Calculated properties

At the PBE+D2 level, Co2FeAl (Cmmm, no. 65) shows a net magnetic moment μ of 1.24 μ_B/atom. When Co2FeAl (L2_1, Fm-3m) is measured, the saturation moment per atom is 1.32 μB (4 K).
At the r²SCAN level, BaSrTi2O6 (BST50) (Amm2, no. 38) shows a V/N of 12.5 A^3/atom.
At the PBEsol level, ScBN2 (R3m, no. 160) shows an electron effective mass m* of 1.27 mₑ.
According to LDA, orthorhombic NiGe (Pnma) has a V/N of 12.7 A^3/atom. Experimentally, NiGe (Pnma) has a volume of 13.40 Å³/atom (diffraction).
According to PET-OMat-S+D3(BJ) (machine-learned potential), cubic cesium lead fluoride has a V/N of 23.1 A^3/atom. Experiment gives it a volume of 21.77 Å³/atom (diffraction).
At the TPSS level, WNbS2Se2 (P3m1) (remark: doubtful: it includes the strain energy of another functional's geometry) shows a ΔEf of -0.80 eV atom⁻¹.
At the LDA (VWN) level, ZrNb2N3 (Immm, no. 71) ((100) plane strained biaxially by +2.4%) shows an electronic density of states near the Fermi level (within about 0.2 eV) of 0.392 states/eV per atom.
At the PBE+U level, CuCo2O4 (copper cobaltite) (Imma, no. 74) shows a net magnetic moment μ of 0.17 μ_B/atom.